Simulation summary

At the r²SCAN+U level, Ba4ZnNi2O9 [P321, trigonal] shows a V/N of 14.3 A^3/atom. According to r²SCANh, Bi3AlO6 [Cmc2_1, orthorhombic] has a V/N of 15.2 A^3/atom. At the r²SCAN0 level, CsAg7Bi8F32 [P4/mmm] (no spin) shows a D_calc of 7.06 g/cm^3. At the HSE06 level, Cs3ScBr6 [R-3c] shows a computed E_g of 4.70 eV. According to GGA-PBEsol, TaGaSb [P4/nmm, tetragonal] has a net magnetization of 0.00 μB per atom. According to r²SCAN+U, LaBiO3 [R-3m, rhombohedral] has a heat of formation of -2.58 eV per atom. At the r²SCAN with independent particles and HSE06's gap, where absorption reaches 1 per μm level, CsNd2CuSe4 [Cmcm, orthorhombic] (gap: HSE06, wavelength: 589, thickness: 500) (remark: by direct transitions alone, 1.17 eV above the indirect gap) shows a photon energy at which the absorption coefficient reaches 1 μm⁻¹ of 2.87 eV. According to r²SCAN, CsB2C4N [Amm2, orthorhombic] has a heat of formation of -0.44 eV per atom. According to r²SCAN, BaIr2O6 [P21/m] (remark: the magnetic order is undecided) has a net magnetization of 0.00 μB per atom. According to r²SCAN, Ti2CrC3(10-12) surface [P6_3/mmc, hexagonal] has an E_surf of 2.47 J/m^2. According to r²SCAN, GeSi2C3 [Cmc21] has a D_calc of 4.21 g/cm^3, a formation energy with respect to competing phases of 126 meV/atom and an E_coh per atom of 6.08 eV per atom. According to HSE06, HfZnAsN [R-3m, rhombohedral] has a computed E_g of 0.16 eV. At the r²SCAN level, zinc germanium nitride (ZnGeN2) [P-62m, hexagonal] shows a computed E_g of 1.80 eV. Experimentally, ZnGeN2 (Pna21) has a band gap of 3.4 eV (direct). According to r²SCAN+rVV10, the (121) surface of CdAlBS4 [I-4] has an E_surf of 0.66 J/m^2. According to GW (G0W0@r²SCAN), wurtzite BP [P63mc] (start: r²SCAN) has a computed E_g of 1.91 eV. Experimentally, BP (F-43m) has a band gap of 2.0 eV (300 K). According to r²SCAN, Ni2FeGa [P4/mmm, tetragonal] has a net magnetization of 0.98 μB per atom. In the lab, Ni2FeGa (orthorhombic martensite) shows a saturation moment per atom of 0.792 μB (5 K). According to RPBE, half-Heusler MgCuSb(1 1 0) surface has a DFT (RPBE) adsorption energy for H* of -0.17 eV, a RPBE E_ad(OH) of -1.10 eV and a RPBE ΔΔE_ads (H − OH) of 0.94 eV. At the r²SCAN level, NaLa(O2)2 [Pc, monoclinic] shows a compression modulus of 88 GPa. At the HSE06 level, LiCu4Cd10Ga5S20 [P2] shows a computed smallest direct gap of 1.46 eV and a computed E_gap with SO coupling of 1.46 eV. At the r²SCAN level, Zr2CrAl3 [R-3m, rhombohedral] shows a maximum magnetic moment on an individual atom of 3.04 Bohr magnetons, a J_s of 0.00 T, an abs(P(E_F)) of 0.00 % and an energy change from FM to the most stable non-FM ordering of -164 meV per magnetic atom. At the r²SCAN level, LaNi4B [P6/mmm, hexagonal] shows a compression modulus of 155 GPa. According to r²SCAN+rVV10, In2Ga3AlAs6 [Pc, monoclinic] has a net magnetization of 0.00 μB per atom. At the r²SCAN+U level, FeCrWO6 [P4_2nm, tetragonal] shows a D_calc of 6.77 g/cm^3 and a formation energy with respect to competing phases of 5 meV/atom. According to HSE06, K2Zn3Se4 [Ibam] has a V/N of 26.4 A^3/atom. According to HSE06, ZnBePN3 [Cc, monoclinic] has a computed E_g of 5.71 eV. At the r²SCAN level, CsTi2Ir8Sb2 [P4/mmm, tetragonal] shows a mean surface energy of the equilibrium morphology of 0.62 J/m^2, a Wulff area fraction of the main facet family of 75 %, an equilibrium crystal shape (ECS) flatness of 5.84, an elongation of the Wulff polyhedron of 1, an ECS sphericity of 0.58 and an energy of formation for a particle 5 nanometres in size of -0.450 eV per atom. According to HSE06 with spin-orbit coupling where it matters, averaged at 300 K, over all directions, Be4ZrN4 [P2/c] has a direction-averaged hole mass from HSE06 of 1.23 m₀. According to r²SCAN, the (100) surface of MgCdSe2 [P-4m2] has an E_surf of 0.45 J/m^2. At the HSE06+D3 level, CsRbLiGaAs2 [Pbcm, orthorhombic] shows a V/N of 25.6 A^3/atom. At the r²SCAN level, bcc vanadium(1 1 0) surface shows a workfunction of 4.87 eV. When V (Im-3m) is measured, the work function is 4.11 eV (approximate, photoelectric threshold). At the RPBE level, the (211) surface of Ca6ZrO8 [Fm-3m] (remark: on (211), C next to Ca, H to O) shows an activation barrier E_a for dissociating gaseous CH4 on the surface, calculated with the RPBE functional of 0.40 eV, a ΔE‡(CH4* dissociation, RPBE) of 0.53 eV, a RPBE energy of the CH4 dissociation transition state relative to the gas-phase molecule and clean surface of 0.40 eV and a RPBE dissociative adsorption energy of CH4 (adjacent fragments) of 0.07 eV. According to r²SCAN, MoSn15Ge16Si31N(0 1 0) surface [P1, triclinic] has an E_surf of 1.01 J/m^2.